NiAs-type BaO, Lu_Ba defect, 4.17% Lu / DFT-r2SCAN / lattice parameter a 3.769 Å / lattice constant c 6.567 Å / mean distance between the dopant and its 6 nearest neighbours 2.341 Å / relative variation of the volume per atom -1.658 %
ordered In0.5Ga0.5AlS3 [R3] / DFT-PBEsol / electron effective mass m* 0.15 m₀
ThAsS [P4/nmm], (101) surface, 3.6 Å film / DFT-HSE06 / computed band gap 0.00 eV
SrMg2PtSi (1 0 0) [I4mm], 6.6 Å film / DFT-HSE06 (remark: doubtful: it includes the strain energy of another functional's geometry) / γ_surf 1.06 J m-2
La3Cu (1 0 0) [Imm2], 9.0 Å film / DFT-r2SCAN / density of states N(E) averaged over approximately EF ± 0.2 eV 1.179 states/eV per atom
MnAu2Al [P4/mmm], neutral Mn_Al defect, 32-atom cell / r²SCAN+rVV10 (remark: not the ground state) / density of states N(E) averaged over approximately EF ± 0.4 eV 0.384 states/eV per atom / electron spin polarization in an energy window around EF -24.61 % / net spin magnetisation per cell 38.18 μ_B / largest local spin magnetic moment μ_spin 4.276 μ_B
Pd (0001) [R-3m], 6.8 Å film / HSEsol (remark: doubtful) / work function φ 5.43 eV; vs experimental value: Pd (Fm-3m): work function 5 eV (polycrystal, outgassed and annealed at high temperature in high vacuum)
ordered InP0.75Sb0.25 [P1], Ge_Sb defect, 1 in 4 / AM05 / computed E_gap (HOMO-LUMO) 0.000 eV
BaLaNO [Pmc2_1], neutral F_i defect, 32-atom cell, from the pure elements / DFT-r2SCAN / energy of formation -4.53 eV
Sr3TiRuO7 [I4mm] / EV93 / density of states N(E) averaged over approximately EF ± 0.4 eV 0.259 states/eV per atom / largest local spin magnetic moment μ_spin 0.939 μ_B
In3Al3P5As [P1], neutral As-on-In antisite (site 1 of 3), 24-atom cell / RS-DDH / computed width of the largest electronic gap close to EF 0.603 eV / computed E_gap (HOMO-LUMO) 0.603 eV
MgFeAlO4 [Imma], neutral Al_Mg defect, 28-atom cell / LC-ωPBE (remark: doubtful: the run may have ended in a false, metastable or unconverged electronic or spin state) / computed width of the largest electronic gap close to EF 3.822 eV / computed E_gap (HOMO-LUMO) 0.000 eV / net spin magnetisation per cell 0.000 μ_B
PdCuZnAl [P4mm], Ga_Zn defect, 1 in 8 / MACE-MPA-0 (machine-learned potential) / substitutional energy 0.02 eV
Ti2CF2 [P-3m1], neutral F interstitial, 35-atom cell / r²SCAN+D3(BJ) / density of states N(E) averaged over approximately EF ± 0.4 eV 0.308 states/eV per atom
Au4In3Sn3Sb2 [Cm], neutral Sn_In defect (site 3 of 3), 36-atom cell / DFT-PBEsol / density of states N(E) averaged over approximately EF ± 0.4 eV 0.411 states/eV per atom
TaSn2 (0 1 0) [Fddd], 7.3 Å film / DFT-PBEsol / density of states N(E) averaged over approximately EF ± 0.2 eV 0.681 states/eV per atom
Ga7N3As4 [R3] / DFT-HSE06 / computed band gap 1.33 eV
MgLaRu (10-10) [P-62m], 18.8 Å film / DFT-r2SCAN / average nearest-neighbor distance ⟨dNN⟩ 2.662 Å / separation of the film's two opposite outermost atomic planes 18.19 Å / shortest interatomic distance d_min 2.284 Å
Co4Ni3 [Immm] / PBEsol+DMFT / highest long-lived on-site d-electron moment in the paramagnetic (PM) phase 1.017 μ_B / largest equal-time local magnetic moment of any d shell 1.666 μ_B / quasiparticle mass enhancement 2.393
Ir4Cu3O12 [Im-3], Rh_Ir defect, 1 in 8 / PBEsol+DMFT / highest long-lived on-site d-electron moment in the paramagnetic (PM) phase 0.106 μ_B / largest equal-time local magnetic moment of any d shell 1.163 μ_B
LaRh2 (10-10) [P6_3/mmc], 13.9 Å film / r²SCAN+SOC / work function φ 2.68 eV
Sb2S2Te [R3m], sheet, 1 layer / r²SCAN+D3(BJ) / formation energy from the elements -0.19 eV atom⁻¹
Au5Ag2In3 (0 0 1) [C2/c], 7.7 Å film / SOGGA / density of states N(E) averaged over approximately EF ± 0.2 eV 0.374 states/eV per atom
TaOsSb, (110) film, about 13 Å thick (on the ordered crystal's own axes) / BLYP / work function φ 3.75 eV
Y4CuSn8 [Pmm2], Sc_Y defect (site 3 of 4), 1 in 8 / PET-OMat-S (machine-learned potential) / substitutional energy 0.52 eV
HfTa2N [P4/nmm], Mo substituting for Hf, 1 in 8 / DFT-PBEsol / substitutional energy 2.56 eV
Ti2ZrMoTe8 [P2/m] / PBEsol+DMFT (remark: not the ground state) / highest long-lived on-site d-electron moment in the paramagnetic (PM) phase 1.231 μ_B / largest equal-time local magnetic moment of any d shell 2.169 μ_B
Zr2PdH2 (1 0 0) [I4/mmm], 7.9 Å film / DFT-r2SCAN / density of states N(E) averaged over approximately EF ± 0.2 eV 0.746 states/eV per atom
FeTaNbO6 [Cm] / SCAN+rVV10 / largest local spin magnetic moment μ_spin 3.659 μ_B
InSn11O6F6Br6 [P1] / DFT-r2SCAN / computed E_gap (HOMO-LUMO) 0.662 eV
MnB4 [Pnnm] / DFT-PBEsol / average volume per atom 7.1 A^3/atom; vs experimental value: MnB4 (C2/m): volume 7.33 Å³/atom (diffraction)
Nb3Mo2Ru, (010) film, about 14 Å thick ({110} on the underlying cubic axes) / rev-vdW-DF2 / work function φ 4.64 eV